DFT results

r2SCAN+D3(BJ)-ATM predicts that rhodium on the platinum site (Rh$_{Pt}$) (next to 6 Se) in Pt$_3$S$_2$Se$_4$ [P$\bar{3}$m1] (1 out of 12) has a density of states within about 0.4 eV of the Fermi energy of 0.158 states/eV per atom. DFT (PBE) predicts that a TaNbWC$_3$(010) slab [Imm2] (slab thickness = 4.4 Å) has a vacuum work function of 3.67 eV. rev-vdW-DF2 predicts that a nanosheet of 2H-WS$_2$ (5-layer-thick film) has an ionisation energy of 5.36 eV. In the lab, WS2 (R3m) shows an ionisation energy of 5.74 eV (film, 1 layer). DFT (PBEsol) gives a fluorite-type Al$_2$Au(111) slab (slab thickness = 6.9 Å) a vacuum work function of 4.46 eV. PBE+D3 predicts that Al₄GaInP₆ [Cm] (remark: doubtful: it includes the strain energy of another functional's geometry) has an enthalpy of mixing ΔH$_{mix}$ from the Imm2 end members GaAl$_2$P$_3$ and InAl$_2$P$_3$ of 2.977 meV/atom. r2SCAN+SOC gives a HfTi$_3$(110) slab [P4/mmm] (slab thickness = 8.5 Å) a density of states within about 0.2 eV of the Fermi energy of 1.400 states/eV per atom. DFT (PBEsol) gives Si$_3$C$_2$Ge [C2] an a of 10.43 Å, a b of 4.723 Å, a c-axis length of 6.772 Å and a conventional unit cell angle β of 107.5 deg. PBE0@PBE predicts that a MgPbSSe(11$\bar{2}$0) slab [R3m] (slab thickness = 4.0 Å) has a calculated E$_{gap}$ of 4.02 eV. PET-OMat-S (machine-learned potential) gives a neutral missing gallium atom (v$_{Ga}$) in ScGaN$_2$ [P3m1] (36-atom supercell, elemental reference states) a defect formation energy of 6.59 eV. DFT (PBEsol) gives mercury on the aluminum site (Hg$_{Al}$) in Sc$_4$AlN$_5$ [R$\bar{3}$m] (1 out of 4) a total spin moment per cell of 0.938 Bohr magnetons and a max. atomic spin moment m$_s$ of 0.125 Bohr magnetons. DFT (PBEsol) gives a ZnSiN$_2$(11$\bar{2}$0) slab [P3m1] (slab thickness = 7.7 Å) an electron affinity (EA) of 4.12 eV. DFT (PBE) predicts that HfVSi$_4$ [Pm] has an a of 3.563 Å, a b of 3.604 Å, a c-axis length of 7.134 Å, a crystal density of 6.398 g/cc, a ⟨d$_{NN}$⟩ of 2.520 Å and a mean separation ⟨d⟩ between hafnium and its 10 closest neighbors of 2.777 Å.